First-principles data

ordered Ag2CdSn0.5Ge0.5S4 (space group Pm, No. 6), external pressure of 1.5 GPa | r²SCAN | hole mass (harmonic mean over directions) 0.462 m_e
H2MnO2 (space group C2/m, No. 12) | LDA+U | largest spin moment on one atom 4.501 μB [expt.: H2MnO2 (P-3m1): ordered moment 4.95 μB (powder, for Mn, low-temperature magnetic structure determination)]
ScZrCoZn (space group P4mm) | r²SCAN | density of states within about 0.2 eV of the Fermi level 0.608 states/eV per atom | mean Fermi velocity 3.082 10⁵ m/s | spin polarisation near the Fermi level 1.58 % | largest spin moment on one atom 1.472 μB
Sn2SiSe3S (space group Cm), Cm order with 56% unlike pairs | r²SCAN | theoretical band gap 0.8 eV
VPt2Se5Te (space group P3m1, No. 156) | r2SCAN+rVV10 | density of states within about 0.2 eV of the Fermi level 0.352 states/eV per atom | spin polarisation near the Fermi level 63.72 % | shear modulus (Hill average) 18.89 GPa | Young's modulus (Hill average) 49.38 GPa | elastic constant C11 123.2 GPa | elastic constant C12 75.12 GPa
CeGa (space group Cmcm, No. 63) | GGA-PBEsol | volume 24 Å³ per atom
RbRaF6 (space group P-3) | PET-MAD-S 1.6 (machine-learned potential) | formation energy -2.5 eV per atom
In2TeSe (space group P-3m1) | HSE06+D3(BJ) (remark: doubtful: it includes the strain energy of another functional's geometry) | formation energy -0.5 eV per atom
Nb2MoO8 (space group Cmm2) | r²SCAN | volume 14 Å³ per atom
Sc3CoAg2 (space group Cmmm, No. 65), ε_biax = +2.4% in the (001) plane | HISS | density of states within about 0.4 eV of the Fermi level 0.507 states/eV per atom | energy relative to the unstrained cell 7.269 meV/atom | mean in-plane stress, positive in tension 2.721 GPa
Rb2PbS2 (space group Ibam, No. 72) | r²SCAN | hole mass (harmonic mean over directions) 2.933 m_e
MAX-phase Mo2GaC, +1.5% [11-20] uniaxial strain | PET-MAD-S 1.6 (machine-learned potential) | energy relative to the unstrained cell 1.546 meV/atom | uniaxial stress, positive in tension 2.553 GPa
Nb3VCr2Co2 (space group Pmm2, No. 25) | HSE | density of states within about 0.4 eV of the Fermi level 0.524 states/eV per atom
Ru8GaGe2 (space group Immm, No. 71) | HSE | theoretical band gap 0.0 eV
TiCrIrZn (space group F-43m), -3% uniaxial strain along [001], other dimensions held | PBEsol+DMFT | largest lasting moment of a d shell in the paramagnet 2.994 μB | largest instantaneous moment of a d shell 3.317 μB
Sn2SeTe, sheet, +1.2% biaxial strain in its plane | PET-OMat-S (machine-learned potential) | energy relative to the unstrained cell 2.038 meV/atom | mean in-plane stress, positive in tension 1.067 N/m